PBE+D3 predicts that lanthanum gallate (LaGaO3) in Imma has a mean atomic volume of 12.1 Å^3/atom. Measurements on LaGaO3 (Pnma) find a volume of 11.78 Å³/atom (diffraction).

DFT-PBE predicts that MgCoO2 in Pmn21 (remark: not the ground state) has an a of 3.281 Å, a unit cell dimension b of 5.665 Å and a c-axis length of 5.192 Å.